PBEsol run on NiAuIn2 [R3m], on the lattice of NiAuAg2 (remark: without LO-TO splitting) finished: highest-frequency Γ mode without LO–TO splitting = 288 cm⁻¹
HSE06 run on FeSi-type PtAl (remark: without LO-TO splitting) finished: highest-frequency Γ mode without LO–TO splitting = 347 cm⁻¹
PBEsol run on rhombohedral CsClF6 [R-3m, #166] (remark: without LO-TO splitting) finished: highest-frequency Γ mode without LO–TO splitting = 604 cm⁻¹
rVV10+SOC run on cubic MgPdCuGa [F-43m, #216] (remark: without LO-TO splitting) finished: highest-frequency Γ mode without LO–TO splitting = 264 cm⁻¹
HSE06 run on Co3Si [P63/mmc], +3% biaxial strain in the (10-10) plane (remark: without LO-TO splitting) finished: highest-frequency Γ mode without LO–TO splitting = 358 cm⁻¹
PET-OMAD-S+D3(BJ) (machine-learned potential) run on tetradymite-type Sb2SeTe2 [R-3m], +6.75% shear strain between [1-100] and [0001] (remark: without LO-TO splitting) finished: highest-frequency Γ mode without LO–TO splitting = 177 cm⁻¹ [measured: unstrained Sb2SeTe2 (rhombohedral tetradymite-type, R-3m): highest zone-centre phonon 168 cm⁻¹ (300 K, polarised micro-Raman)]
rVV10 run on orthorhombic Y2SeO5 [Aem2, #39], with the lattice vectors of Bi2SeO5 (remark: without LO-TO splitting) finished: highest-frequency Γ mode without LO–TO splitting = 754 cm⁻¹
r2SCAN+D3(BJ) run on ZnN6 [P21/c], +2% biaxial strain in the (001) plane, other dimensions held (remark: without LO-TO splitting) finished: highest-frequency Γ mode without LO–TO splitting = 2270 cm⁻¹
r2SCAN+D3(BJ) run on monoclinic SeOF2 (seleninyl fluoride) [P21/m, #11], external pressure of 3 GPa (remark: without LO-TO splitting) finished: highest-frequency Γ mode without LO–TO splitting = 1030 cm⁻¹
SevenNet-0 (machine-learned potential) run on trigonal SrMgAu2Sn2 [P-3m1, #164] (remark: without LO-TO splitting) finished: highest-frequency Γ mode without LO–TO splitting = 173 cm⁻¹
PBEsol run on cubic AgBC4N4 (silver tetracyanoborate) [P-43m, #215], -2% [001] uniaxial strain (remark: without LO-TO splitting) finished: highest-frequency Γ mode without LO–TO splitting = 2270 cm⁻¹
r²SCAN run on tetragonal Zr4Nb3 [I4/mmm, #139] (remark: without LO-TO splitting) finished: highest-frequency Γ mode without LO–TO splitting = 178 cm⁻¹